DFT results

DFT-r2SCAN gives CuO (P4_2/mmc) a calculated bandgap of 0.0 eV.
DFT (LDA) gives KAlF4(100) surface (I-4m2) (d_slab = 7.3 Å) a calculated bandgap of 6.2 eV.
HSEsol predicts that ordered AlP0.6As0.4(11-20) surface (R3m) (d_slab = 7.9 Å) has a calculated bandgap of 1.9 eV.
optB88-vdW predicts that a sheet of ordered Zr0.5Ti0.5SeTe (Pm) (layer count 2) has a calculated bandgap of 0.0 eV.
DFT-HSE06 predicts that a sheet of SiS2 (P2_1/c) (layer count 3) has a calculated bandgap of 4.2 eV.
HSE06@PBE gives ordered PbS0.5Se0.5 (R-3m) a calculated bandgap of 0.8 eV. Experimentally, PbS0.5Se0.5 (alloy, Fm-3m) has a band gap of 0.33 eV (300 K).
DFT-HSE06 predicts that ordered SnS0.5Se0.5(11-20) surface (R-3m) (d_slab = 8.3 Å) has a calculated bandgap of 1.2 eV.
HSE06@PBE predicts that TlF-I has a calculated bandgap of 3.8 eV.
vdW-DF-C09 predicts that TiOBr (Pmmn) has a calculated bandgap of 0.0 eV. Measurements on it find a band gap of 2.0 eV (single crystal, transmittance edge).
PBE+D3 gives the (11-20) surface of ZnSnCTe (R3m) (7.6 Å film) a calculated bandgap of 0.5 eV.
DFT-PBE predicts that the (11-20) surface of Cd3ZnSe2Te2 (P3m1) (6.7 Å film) has a calculated bandgap of 1.7 eV.
DFT (LDA) gives a sheet of 3R-MoSSe (R3m) (2 layers) a calculated bandgap of 0.9 eV. As measured, MoSSe (P3m1) has an optical gap of 1.68 eV (film, 1 layer, photoluminescence).
HSE06@PBE predicts that a sheet of BiSbTe3 (R3m) (layer count 3) has a calculated bandgap of 0.6 eV.
optB88-vdW gives ordered Ga0.4Al0.6As0.8Sb0.2(11-20) surface (R3m) (d_slab = 8.2 Å) a calculated bandgap of 1.0 eV.
HSE06@PBE gives Ge2Si(100) surface (C2/m) (H-terminated 17.8 Å slab) a calculated bandgap of 1.3 eV.
PBE0@PBE predicts that a sheet of Sb2Se2Te has a calculated bandgap of 1.8 eV.
PBE0@PBE predicts that a sheet of O3I (P-1) (1-layer) has a calculated bandgap of 4.1 eV.
DFT-PBEsol gives Y4AgHg2In(11-20) surface (R-3m) (d_slab = 10.3 Å) a calculated bandgap of 0.0 eV.
DFT (LDA) gives PbSO3(001) surface (Pnma) (d_slab = 6.8 Å) a calculated bandgap of 3.2 eV.
r2SCAN+D3(BJ)-ATM gives LaSi2TaO8 (I-4m2) a calculated bandgap of 3.4 eV.
DFT-PBE gives clinopyroxene MgGeO3(001) surface (d_slab = 7.7 Å) a calculated bandgap of 1.8 eV. As measured, bulk MgGeO3 (Pbca) has an optical gap of 5.68 eV (polycrystal, 295 K, diffuse reflectance).
PBE+rVV10L predicts that Ga2AlSbAs2(100) surface (Imm2) (d_slab = 8.3 Å) has a calculated bandgap of 0.7 eV.
HSE06@PBE predicts that a (10-10) film of MgO (thickness: approx. 14 Å) has a calculated bandgap of 4.5 eV.
DFT-PBE predicts that Al3GaPAs2Sb (Cm) has a calculated bandgap of 0.5 eV.
DFT (LDA) predicts that Pb2SnSeTe2 (P-3m1) (remark: doubtful: the gap is so narrow that the bands may be crossed or inverted) has a calculated bandgap of 0.1 eV.
DFT-PBE predicts that a (110) film of NiZn (about 12 Å thick, with Li for the outermost Zn) has a calculated bandgap of 0.0 eV.
HSEsol predicts that a sheet of PbO has a calculated bandgap of 3.4 eV.
DFT-PBE predicts that YAlO3(11-20) surface (R-3c) (d_slab = 7.9 Å) has a calculated bandgap of 4.0 eV.
DFT-r2SCAN predicts that CsKSe3 (Cm) has a calculated bandgap of 0.9 eV.
DFT-PBEsol predicts that ordered MgTe0.125S0.375Se0.5 (R-3m) has a calculated bandgap of 1.3 eV.
DFT-r2SCAN gives ordered Zr0.25Ti0.75O2 (C222) a calculated bandgap of 2.6 eV.
DFT-PBEsol gives fcc Co(111) surface (d_slab = 18.0 Å) a calculated bandgap of 0.0 eV. When bulk Co (A1, Fm-3m) is measured, the band gap is 0 eV (metallic, no gap).